First-principles data

crystal & space group & case & theory & volume [A^3/atom] & experiment \\
\hline
Cu2S4SiZn & P21/c & nonmagnetic calculation & HSE06 & 19.1 & Cu2S4SiZn (Pmn21): volume 18.26 Å³/atom (296 K, diffraction) \\
AgCu4O5 & I4/m & - & r2SCAN+rVV10 & 10.6 & - \\
Bi7ILa7O32Tb & P1 & - & r2SCAN & 14.7 & - \\
Hf7TaC8 & Fm-3m & - & r2SCAN & 12.3 & - \\